Computed values

At the GFN1-xTB (tight binding) level, ZrSi2N4 (Pm) (-3.6% uniaxial deformation along [010]) shows a hole mass (harmonic mean over directions) of 1.994 m_e, an energy relative to the unstrained cell of 14.26 meV/atom and a uniaxial stress, positive in tension of -10.39 GPa.
In the lab, unstrained FeWO4 (P2/c) shows an ordered moment of 4.75 μB (for Fe, 30 K, neutron powder diffraction). According to GGA-PBE, ferberite (FeWO4) (P2/c) (+1.5% shear, axes [100] and [010]) has a density of states within about 0.4 eV of the Fermi level of 0.452 states/eV per atom, a spin polarisation near the Fermi level of -99.80 % and a largest spin moment on one atom of 3.555 μB.
According to DFT-LDA, CrWB2 (Amm2) (+1.2% biaxial strain in the (100) plane) has a density of states within about 0.2 eV of the Fermi level of 0.605 states/eV per atom, a mean Fermi velocity of 4.028 10⁵ m/s, an energy relative to the unstrained cell of 5.520 meV/atom and a mean in-plane stress, positive in tension of 7.916 GPa.
In the lab, FePt (CuAuI type, P4/mmm) shows an ordered moment of 2.8 μB (for Fe, 300 K, ordered, moment parallel to c, neutron diffraction). At the PW91 level, FePt (Pm-3m) (remark: not the ground state) shows a density of states within about 0.2 eV of the Fermi level of 1.303 states/eV per atom, a mean Fermi velocity of 3.266 10⁵ m/s, a spin polarisation near the Fermi level of -80.15 % and a largest spin moment on one atom of 2.913 μB.
According to rSCAN, AgCuN (P63/mmc) (started as P63/mmc) (remark: doubtful: it includes the strain energy of another functional's geometry) has a formation energy of 0.7 eV/atom.
At the rev-vdW-DF2 level, ordered Mg0.5Cd0.25Zn0.25O (P4mm) shows a formation energy of -1.7 eV/atom.
According to r²SCAN+rVV10, 1T-HfSe2 ((0001) in-plane biaxial strain of +1%) (remark: without LO-TO splitting) has a highest zone-center phonon of 217 cm-1.
At the PW91 level, BaSrSnTiO6 (Pmm2) shows an electron effective mass of 0.53 m_e.
According to GGA-PBEsol, SbBN2 (R3m) (-2.4% (0001) biaxial strain, out-of-plane dimension fixed) has a mean distance to the nearest neighbour of 1.715 Å, a shortest distance from B to its first shell of neighbours of 1.536 Å and a longest distance from B to its first shell of neighbours of 1.673 Å.
According to GGA-PBEsol, NiAuSi4 (P4/mmm) has a density of states within about 0.2 eV of the Fermi level of 0.379 states/eV per atom.
At the GGA-PBE level, FeSi2 (P4/mmm) shows a lowest optical phonon at the zone centre (negative if imaginary) of 222.8 cm⁻¹.
At the DFT-LDA level, MgO (Fm-3m) (+3% biaxial strain in the (111) plane) shows an energy relative to the unstrained cell of 19.71 meV/atom and a mean in-plane stress, positive in tension of 11.14 GPa.
At the HSEsol level, pyrochlore Yb2Ti2O7 (remark: 4f levels left out) shows a calculated band gap of 4.2 eV.
According to GGA-PBEsol, SbNbAs2I2 (Imm2) (remark: doubtful: the average over energy may be far from the value at the Fermi level itself, and can even change the other way) has a density of states within about 0.4 eV of the Fermi level of 0.347 states/eV per atom.
At the WC level, orthorhombic MgSiN2 (+1.2% shear, axes [001] and [010]) shows an electron effective mass of 0.35 m_e.
According to PW91, CsCl-type AgBr (Pm-3m) (remark: doubtful: it includes the strain energy of another functional's geometry) has an energy relative to the rocksalt structure of 191.5 meV/atom.
As measured, unstrained BeO (P63mc) has a band gap of 10.6 eV. According to TPSS, wurtzite BeO (P6_3mc) (-3% uniaxial deformation along [0001]) has a calculated band gap of 7.8 eV.
According to GGA-PBE, PrMn9Bi5 (P6_3/mmc) has a formation energy of 0.4 eV/atom.
According to PET-OMat-S (machine-learned potential), normal spinel NiAl2O4 has a volume of 10 Å³/atom.
According to GGA-PBE, Li5FBr4 (I4/mmm) has an electron effective mass of 0.41 m_e.
At the r²SCAN level, ordered W0.75Mo0.25Te2 (Pm) shows a density of states within about 0.4 eV of the Fermi level of 0.270 states/eV per atom.
According to DFT-LDA, HgO (P3221) (+1.5% biaxial strain in the (0001) plane) has a calculated smallest direct gap of 1.308 eV.
According to r²SCAN+D3(BJ), alpha-SnO ((001) in-plane biaxial strain of +2%) has a mean in-plane stress, positive in tension of 3.614 GPa.
According to MEAM (force field), Mn2FeCo3Ni6 (Pmm2) ((001) in-plane biaxial strain of +1.6%) has an energy relative to the unstrained cell of 4.185 meV/atom and a mean in-plane stress, positive in tension of 3.640 GPa.
At the GGA-PBE level, Ag6SiMoO8 (R3) shows a calculated smallest direct gap of 0.929 eV.
At the r²SCAN level, ordered Cd0.5Hg0.5S0.5Se0.5 (P3m1) shows a calculated band gap of 0.2 eV.
At the DFT-LDA level, ZrNb2CN2 (Immm) shows a density of states within about 0.2 eV of the Fermi level of 0.394 states/eV per atom.
At the r²SCAN level, KMgAs (P4/nmm) (using the KMgSb cell parameters) shows a lowest optical phonon at the zone centre (negative if imaginary) of 76.71 cm⁻¹.
At the GGA-PBEsol level, Pt3Pd (Cmmm) (-0.5% uniaxial deformation along [100]) shows a density of states within about 0.2 eV of the Fermi level of 1.830 states/eV per atom, an energy relative to the unstrained cell of 0.234 meV/atom and a uniaxial stress, positive in tension of -1.020 GPa.
At the PET-OMat-S (machine-learned potential) level, W2MoSi6 (C222) ((001) in-plane biaxial strain of +1%) shows a lowest optical phonon at the zone centre (negative if imaginary) of 139.8 cm⁻¹.
At the LAK level, ordered Sn0.5Si0.5O2 (F-43m) shows an electron effective mass of 0.51 m_e.
According to PBE+D3(BJ), WVS2Te2 (P3m1) ((0001) in-plane biaxial strain of +3%) has a strain normal to the (0001) plane of -1.114 %.